formula, symmetry, system, functional, remark, result, lab value
ZrMnAuIn, "P4mm, tetragonal", +3% biaxial strain in the (110) plane, GGA-PBE, -, a 3.478 Å; lattice parameter c 6.607 Å; density 9.525 g/cm3; ⟨dNN⟩ 2.865 Å; min. In–1NN distance 2.926 Å; longest center-to-vertex distance in the In coordination polyhedron 3.478 Å, -
ordered Zr0.5Ti0.5Si0.5Ge0.5, "Pm, monoclinic", at 6 GPa, DFT-LDA, -, a 5.093 Å; b lattice parameter 3.664 Å; lattice parameter c 6.658 Å; density 6.410 g/cm3; ⟨dNN⟩ 2.521 Å; min. Si–1NN distance 2.436 Å, -
SbAuNAs, "R3m, rhombohedral", at 3 GPa, GGA-PBEsol, -, a 3.845 Å; lattice parameter c 18.65 Å; density 8.504 g/cm3; ⟨dNN⟩ 2.207 Å; average first-shell bond length around the Sb site 2.038 Å, -
α-GeSe, "Pnma, orthorhombic", -, rev-vdW-DF2, -, a 11.07 Å; density 5.335 g/cm3; ⟨dNN⟩ 2.584 Å; minimum distance from Ge to any other atom 2.584 Å, "a = 10.833, b = 3.836, c = 4.395 Å (orthorhombic alpha-GeSe, single crystal, 250.7 K, Pnma setting, single-crystal XRD, on the paper's own axes), density 5.6 g/cm³"
Ca2FeSbO6, "P2_1/m, monoclinic", at 3 GPa, GGA-PBE, not the ground state, a 5.473 Å; b lattice parameter 7.701 Å; lattice parameter c 5.622 Å; density 4.958 g/cm3; ⟨dNN⟩ 2.057 Å; min. Fe–1NN distance 1.976 Å, -
ordered Mg0.5Zn0.5O, "P-3m1, trigonal", +1.2% uniaxial strain along [11-20], r²SCAN, -, a 2.997 Å; lattice parameter c 14.64 Å; density 5.280 g/cm3; ⟨dNN⟩ 2.104 Å; min. Mg–1NN distance 2.090 Å; longest center-to-vertex distance in the Mg coordination polyhedron 2.125 Å, -
ordered Ge0.75Si0.25, "P-6m2, hexagonal", +3% uniaxial strain along [0001], r²SCAN, -, a 3.943 Å; lattice parameter c 13.37 Å; density 4.538 g/cm3; ⟨dNN⟩ 2.433 Å; min. Si–1NN distance 2.423 Å; longest center-to-vertex distance in the Si coordination polyhedron 2.440 Å, -
PtPdSi2, "Pmn2_1, orthorhombic", -1.6% biaxial strain in the (001) plane, DFT-LDA, -, a 3.471 Å; b lattice parameter 5.453 Å; lattice parameter c 6.055 Å; density 10.37 g/cm3; ⟨dNN⟩ 2.406 Å; min. Pt–1NN distance 2.411 Å, -